crystal, symmetry, case, measured, theory, remark, result
Fe2P-type BaI2, -, -, -, r2SCAN+rVV10, -, F_vib(50 K) 10 meV/atom; F_vib(100 K) -1 meV/atom; F_vib(200 K) -39 meV/atom; F_vib(298 K) -90 meV/atom; F_vib(600 K) -290 meV/atom; F_vib(1000 K) -616 meV/atom
rhombohedral ScAlB2O6, "R-3, No. 148", holes, -, r2SCAN+SOC, -, thermoelectric power (TEP) at 300 K with doping of 1e+18 per cubic centimetre 678 μV K⁻¹; thermoelectric power (TEP) at 300 K with doping of 1e+19 per cubic centimetre 480 μV K⁻¹; thermoelectric power (TEP) at 300 K with doping of 1e+20 per cubic centimetre 288 μV K⁻¹; thermoelectric power (TEP) at 300 K with doping of 1e+21 per cubic centimetre 139 μV K⁻¹
orthorhombic SnCu2Te3, "Imm2, No. 44", conduction electrons, -, r2SCAN+SOC, "The undoped crystal's own electrons and holes change the coefficient by 10 μV/K or more up to 10²⁰ per cm³ at 300 K, up to 10²⁰ at 600 K and up to 10²⁰ at 900 K, and the second set's often at heavier doping and lower temperature too. Those values hang on the overlap, and on giving electrons and holes the same relaxation time. r2SCAN can close a real gap. HSE06 gives these bands no gap", thermoelectric power (TEP) at 900 K with doping of 1e+18 per cubic centimetre -15 μV K⁻¹; thermoelectric power (TEP) at 900 K with doping of 1e+19 per cubic centimetre -17 μV K⁻¹; thermoelectric power (TEP) at 900 K with doping of 1e+20 per cubic centimetre -37 μV K⁻¹; thermoelectric power (TEP) at 900 K with doping of 1e+21 per cubic centimetre -84 μV K⁻¹
tetragonal CdAg2O4, "I41/a, No. 88", -, -, r²SCAN, -, average vibrational frequency of the silver atoms 206 cm⁻¹; average vibrational frequency of the cadmium atoms 111 cm⁻¹; average vibrational frequency of the oxygen atoms 426 cm⁻¹
orthorhombic Co2NbScSb2, "Pmn21, No. 31", -, -, r²SCAN, signs depend on the cell's orientation, piezoelectric charge constant (d15) 8.9 pC/N; piezoelectric charge constant (d24) -6.3 pC/N; piezoelectric charge constant (d31) 4.1 pC/N; piezoelectric charge constant (d32) -3.6 pC/N; piezoelectric charge constant (d33) 0.3 pC/N
monoclinic Tl2C2O4, "P21/c, No. 14", -, -, r²SCAN, -, maximum polar LO phonon wavenumber 1648 cm⁻¹
monoclinic Sr2V3O9H, "P21/m, No. 11", -, "volume = 12.64 Å³/atom (293 K, diffraction)", r2SCAN+U, -, average volume per atom 12.6 Å³/atom
tetragonal ordered In0.75Al0.25Sb, "I-42m, No. 121", at a temperature of 600 K, -, r2SCAN+rVV10, -, "lattice thermal conductivity κL in the a direction 5.0 W m⁻¹ K⁻¹; phonon thermal conductivity along b 5.0 W m⁻¹ K⁻¹; κL,c 4.3 W m⁻¹ K⁻¹"
tetragonal Cu2BiO4, "I41/a, No. 88", -, -, r²SCAN, -, phonon band centre 312 cm⁻¹; first-moment Debye temperature 598 K; maximum phonon gap width Δω_max 0 cm⁻¹; ZPVE 58.0 meV/atom; mass-specific isochoric heat capacity at 298 K 0.352 kJ/(kg K)
tetragonal CuSr2Te2F2, "P-4m2, No. 115", -, -, r²SCAN, -, rms thermal displacement of F atoms parallel to c at 298 K 0.151 Å; u_rms of F perpendicular to c at 298 K 0.104 Å
tetragonal BaGe2As2, "P42mc, No. 105", -, -, r2SCAN+rVV10 and r2SCAN, signs depend on the cell's orientation, piezoelectric charge constant (d15) -1.2 pC/N; piezoelectric charge constant (d31) 0.3 pC/N; piezoelectric charge constant (d33) 0.2 pC/N
D024 Pt3Hf, -, conduction electrons, -, r2SCAN+SOC, "The undoped crystal's own electrons and holes change the coefficient by 10 μV/K or more up to 10²¹ per cm³ at 300 K, up to 10²¹ at 600 K and up to 10²¹ at 900 K, and the second set's often at heavier doping and lower temperature too. Those values hang on the overlap, and on giving electrons and holes the same relaxation time. HSE06 gives these bands no gap", highest power factor normalised by the relaxation time at 300 K 0.46 ×10¹⁰ W/(m K² s); highest power factor normalised by the relaxation time at 600 K 1.4 ×10¹⁰ W/(m K² s); highest power factor normalised by the relaxation time at 900 K 1.8 ×10¹⁰ W/(m K² s)